Computed values

According to r2SCAN, calcium ferrite-type SrIn₂O₄ ((001) biaxial strain, ε = +0.8%) has a frequency of the lowest Γ-point optical mode (negative values denote imaginary frequencies) of 69.20 1/cm, a mean electronic dielectric constant ε∞ of 4.204 and an isotropically averaged refractive index n(λ → ∞) of 2.050. According to HSE06, In₄GaP₂Sb₃ (#160) ((0001) biaxial strain, ε∥ = +2.4%, ε⊥ = 0) has an elastic strain energy of 13.09 meV/atom and a mean biaxial stress (tension positive) of 2.761 GPa. Measurements on unstrained Se (P3121) find a volume of 26.10 Å³/atom (diffraction). According to PET-OMat-S+D3(BJ) (machine-learned potential), trigonal Se ((10-10) biaxial strain, ε = -2%) has an atomic volume of 24.9 Å³ per atom. At the r2SCAN+rVV10 level, Zr₆Ag₃Al₂In intermetallic (#65) shows a ΔHf of -0.27 eV per atom. At the r2SCAN level, the copper gallium aluminum oxide Cu₂GaAlO₄ (#58) shows a conduction-band effective mass of 0.58 m_e. According to HSE06, the barium aluminum tantalum oxide Ba₂AlTaO₆ (#225) (+1% [001] uniaxial strain) has a calculated smallest direct gap of 4.733 eV. According to v2-sregTM, Fe₃GaAl₂ intermetallic (#123) ((001) biaxial strain, ε = -1.2%) has a magnetic moment of 0.34 Bohr magnetons per atom. According to PBEsol, In₂Al₂AsSb₃ (#160) has a frequency of the lowest Γ-point optical mode (negative values denote imaginary frequencies) of 28.35 1/cm. According to HSE06, the rubidium potassium sodium arsenide RbKNaAs (#216) has a calculated smallest direct gap of 1.149 eV and a hole conductivity effective mass (directional harmonic mean) of 0.361 m_e. At the HSE06 level, AgCuGa2Se4 (I-42m) shows a conduction-band effective mass of 0.10 m_e. According to PET-MAD-S 1.6 (machine-learned potential), Sn5GeSi4C2 (Cm) (-1% biaxial strain in the (001) plane) (remark: without LO-TO splitting) has a highest phonon wavenumber at q = 0 (without LO–TO splitting) of 799 1/cm. According to PBEsol, the copper scandium oxide CuScO₂ (#12) (remark: doubtful: it relaxed to a cell whose proportions differ from the given one's by over 8%) has a C44 of 18.80 GPa, a highest Gamma-point phonon wavenumber of the calculated cell of 693.2 1/cm, a Poisson's ratio (Voigt–Reuss–Hill average) of 0.359, a longitudinal wave speed cL in a polycrystal of 6.737 km/s, a shear sound speed (polycrystalline) of 3.160 km/s and an elastic-constant Debye temperature TD of 455.0 K. At the HSE06+D3 level, NO2 (Im-3) (at 2 GPa) shows a frequency of the lowest Γ-point optical mode (negative values denote imaginary frequencies) of 71.91 1/cm. According to PET-OMat-S (machine-learned potential), La₄GaPS₂ (#10) has a frequency of the lowest Γ-point optical mode (negative values denote imaginary frequencies) of 77.16 1/cm. According to WC, LaSbAs (#187) has an electronic density of states near the Fermi level (within about 0.2 eV) of 0.659 states/eV per atom. At the HSE06 level, SrZrAg₂ intermetallic (#123) shows a frequency of the lowest Γ-point optical mode (negative values denote imaginary frequencies) of 71.75 1/cm. At the HISS level, Sr₃AsBr₃ (#221) (at the lattice parameters of Sr₃SbBr₃) (remark: without LO-TO splitting) shows a highest phonon wavenumber at q = 0 (without LO–TO splitting) of 128 1/cm. At the BLYP+D3 level, BiAsTe₃ (#11) shows a ΔHf of -0.05 eV per atom. According to PBEsol, SnGe2Si (Pmm2) has an electronic density of states near the Fermi level (within about 0.4 eV) of 0.063 states/eV per atom and a highest Gamma-point phonon wavenumber of the calculated cell of 356.7 1/cm. At the PBEsol level, K₂CN₂ (#12) shows a ΔHf of -0.53 eV per atom. According to LAK, TaGeSi (#22) has an electronic density of states near the Fermi level (within about 0.2 eV) of 0.233 states/eV per atom. At the SevenNet-0 (machine-learned potential) level, Pd₃Cu₅ intermetallic (#65) (+2.4% [001] uniaxial strain) (remark: doubtful: it relaxed to a cell whose proportions differ from the given one's by over 8%) shows a frequency of the lowest Γ-point optical mode (negative values denote imaginary frequencies) of 56.42 1/cm. In the lab, unstrained InP (F-43m) shows a volume of 25.03 Å³/atom (diffraction). At the CHGNet 0.3.0 (machine-learned potential) level, zinc-blende InP (F-43m) (+2% biaxial strain in the (110) plane) shows an atomic volume of 26.8 Å³ per atom. According to SevenNet-l3i5 (machine-learned potential), the hafnium tantalum niobium carbide HfTaNbC₃ (#107) has a compression modulus of 279 GPa.